Q: What does r2SCAN meta-GGA give for face-centered cubic gold (111) (12.0 Å thick film) (remark: doubtful: it includes the strain energy of another functional's geometry)?
A: The surface energy γ is 0.88 J/m2.
Measurements on Au (Fm-3m) find a mean surface energy of 1.4 J/m² (solid-vapor).

Q: What does PET-MAD-S 1.6 (machine-learned potential) give for a bismuth substitutional on platinum (site 2 of 3) in Pt3TeSe5 (P3m1, #156) (on 1 of 12 sublattice sites) (remark: doubtful: it includes the strain energy of another functional's geometry)?
A: The substitutional energy is 1.11 eV.

Task: estimate the MACE-MPA-0 (machine-learned potential) result for calcite-type ScBO3 (R-3c).
Answer: G_VRH 75.64 GPa, Young's modulus (Voigt–Reuss–Hill average) 194.3 GPa, elastic tensor component C11 323.0 GPa, elastic tensor component C12 126.6 GPa, elastic tensor component C13 88.26 GPa and elastic tensor component C33 177.0 GPa

Task: estimate the r2SCAN+D3(BJ)-ATM result for neutral gallium on the phosphorus site in zinc-blende gallium(III) phosphide (F-43m, #216) (simulation box of 32 atoms) (remark: doubtful: the moment doesn't fit the electron count, so bands are partly filled on this k-mesh).
Answer: M_tot per cell 0.889 Bohr magnetons and maximum local spin moment 0.095 Bohr magnetons

Task: estimate the DFT (PBEsol) result for ZnSiS3 (R3m, #160).
Answer: D(E) averaged from about 0.2 eV below to about 0.2 eV above EF 0.234 states/eV per atom

Q: What does DFT (PBEsol) give for a neutral oxygen vacancy (4-fold site) in Be4TeO7 (F-43m, #216) (simulation box of 48 atoms)?
A: The theoretical maximum gap around the Fermi energy is 2.123 eV and the theoretical E_LUMO − E_HOMO is 0.459 eV.

Task: estimate the DFT-LDA result for rhodochrosite (manganese(II) carbonate).
Answer: theoretical maximum gap around the Fermi energy 2.148 eV and theoretical E_LUMO − E_HOMO 2.148 eV

Task: estimate the DFT (PBE) result for the (11-20) surface of IrCo (R-3m) (9.2 Å film) (remark: doubtful).
Answer: WF 4.44 eV

Task: estimate the DFT (PBEsol) result for Ga substituting for Si (site 2 of 5) in SnSi5C6 (P3m1) (1 in 20).
Answer: unit-cell parameter a 3.158 angstrom, c 15.65 angstrom, mean dopant-site bond length (CN = 4) 2.002 angstrom and change in cell volume per atom 0.389 %

Task: estimate the SevenNet-l3i5 (machine-learned potential) result for L12 FeNi3 (Pm-3m, #221).
Answer: V/N 11.1 Å3/atom
Measurements on it find a volume of 11.14 Å³/atom (diffraction).

Q: What does SevenNet-l3i5 (machine-learned potential) give for MnFeGe2 (P21, #4)?
A: The lowest Γ-point phonon frequency excluding acoustic modes (imaginary reported as negative) is 104.7 cm-1.

Task: estimate the DFT (PBEsol) result for ZnSnO3 (C2/m).
Answer: shortest nearest-neighbor distance 1.883 angstrom

Q: What does DFT-LDA give for a 2D slab of PbSnO2 (P4mm, #99) (N = 2 layers) (remark: doubtful)?
A: The valence band maximum below the vacuum level is 5.49 eV.

Task: estimate the SCAN result for a neutral oxygen self-interstitial in WO2 (tungsten dioxide) (P63/mmc, #194) (supercell of 24 atoms, under oxygen-rich conditions) (remark: doubtful: it includes the strain energy of another functional's geometry).
Answer: defect formation enthalpy ΔHf 2.91 eV

Task: estimate the DFT (PBE) result for a neutral niobium vacancy (site 2 of 2) in Nb2MoReS8 (Pmm2, #25) (24-atom cell, chemical potentials of the pure elements) (remark: doubtful: it includes the strain energy of another functional's geometry).
Answer: defect formation enthalpy ΔHf 7.19 eV

Task: estimate the DFT-LDA result for W3Re (010) (Immm, #71) (6.6 Å thick film).
Answer: D(E) averaged from about 0.2 eV below to about 0.2 eV above EF 0.813 states/eV per atom

Task: estimate the r2SCAN meta-GGA result for Cd substituting for Al (next to 1 As and 3 Sb) in Al2AsSb (R3m) (1 in 14).
Answer: theoretical maximum gap around the Fermi energy 0.676 eV and theoretical E_LUMO − E_HOMO 0.000 eV

Task: estimate the WC result for a phosphorus substitutional on arsenic in Pt5CdAs (P4/mmm, #123) (on 1 of 4 sublattice sites) (remark: doubtful).
Answer: D(E) averaged from about 0.4 eV below to about 0.4 eV above EF 0.430 states/eV per atom

Q: What does r2SCAN meta-GGA give for AgCuAl3 (11-20) (P3m1, #156) (8.4 Å thick film)?
A: The surface energy γ is 0.92 J/m2.

Q: What does r2SCAN meta-GGA give for neutral boron at an interstitial site in Zr5Al2C3 (C2/m, #12) (simulation box of 30 atoms)?
A: The D(E) averaged from about 0.4 eV below to about 0.4 eV above EF is 0.269 states/eV per atom.

Q: What does PBE+D3(BJ) give for the (001) surface of α-cristobalite GeO2 (P41212) (5.4 Å film) (remark: doubtful: it includes the strain energy of another functional's geometry)?
A: The surface energy γ is 1.53 J/m2.

Q: What does DFT (PBE) give for MnNiAgGa (110) (P4mm, #99) (4.0 Å thick film)?
A: The surface energy γ is 1.14 J/m2.

Task: estimate the PBE+D3(BJ) result for CuZn2As2O8 (001) (P-1, #2) (12.6 Å thick film).
Answer: electron affinity (EA) 5.57 eV

Task: estimate the DFT-LDA result for the (11-20) surface of ScCu2InO4 (P-3m1) (4.8 Å film).
Answer: surface energy γ 1.23 J/m2